Calculated properties

B8N7P (#6), -0.8% uniaxial strain parallel to [010] by PBEsol → lattice constant a 4.596 Å, lattice parameter b 2.613 Å, c lattice constant 8.799 Å, density 3.439 g/cm³, average nearest-neighbor distance 1.579 Å, minimum distance from P to its nearest neighbors 1.765 Å
GeSb2Se2Te2 (#160) by PBEsol → lattice constant a 4.109 Å, c lattice constant 37.95 Å, density 6.548 g/cm³, average nearest-neighbor distance 2.862 Å
NaAuBr2 (#166) by r2SCAN → lattice constant a 4.236 Å, c lattice constant 19.42 Å, density 6.268 g/cm³, average nearest-neighbor distance 2.915 Å, minimum distance from Na to its nearest neighbors 2.970 Å, longest Na bond length in the first coordination shell 2.970 Å
InGa2N3 (Cmc21), -0.5% uniaxial strain along [100] by PBEsol → lattice constant a 3.263 Å, lattice parameter b 17.21 Å, c lattice constant 5.369 Å, density 6.527 g/cm³, average nearest-neighbor distance 1.974 Å, minimum distance from Ga to its nearest neighbors 1.931 Å
Ni4GeSi3 (Pm), +1.2% biaxial strain in the (001) plane by PBEsol → lattice constant a 5.245 Å, lattice parameter b 3.406 Å, c lattice constant 5.513 Å, density 6.603 g/cm³, average nearest-neighbor distance 2.290 Å, minimum distance from Ni to its nearest neighbors 2.269 Å
MoWFe2Ga4Ge4 (I-42m) by LDA → lattice constant a 5.616 Å, c lattice constant 11.57 Å, density 8.746 g/cm³, average nearest-neighbor distance 2.492 Å
Ga2SeS (#187), P-6m2 site ordering, fraction of unlike pairs = 33% by PBE+D3(BJ) → lattice constant a 3.695 Å, c lattice constant 15.65 Å, density 4.497 g/cm³, average nearest-neighbor distance 2.417 Å
MgHgZnO3 (Cm), at 8 GPa by PBEsol → lattice constant a 11.02 Å, lattice parameter b 3.236 Å, c lattice constant 4.712 Å, density 7.382 g/cm³, average nearest-neighbor distance 1.971 Å
KLuSn2O6 (#38), pressurized to 1.5 GPa by r2SCAN → lattice constant a 8.058 Å, lattice parameter b 5.642 Å, c lattice constant 5.771 Å, density 6.931 g/cm³, average nearest-neighbor distance 2.116 Å, average of the 20 shortest interatomic distances from the K site 3.191 Å
orthorhombic Bi2SiO5 (#36) by PBE → lattice constant a 15.44 Å, lattice parameter b 5.569 Å, c lattice constant 5.415 Å, density 7.506 g/cm³, average nearest-neighbor distance 1.916 Å, minimum distance from O to its nearest neighbors 1.623 Å; vs observed: a = 15.19, c = 5.314 Å (on the paper's own axes)
Tm3MnRu (#176) by PBE → lattice constant a 7.630 Å, c lattice constant 4.810 Å
K10N3Cl (#187) by PBEsol (remark: doubtful) → lattice constant a 10.32 Å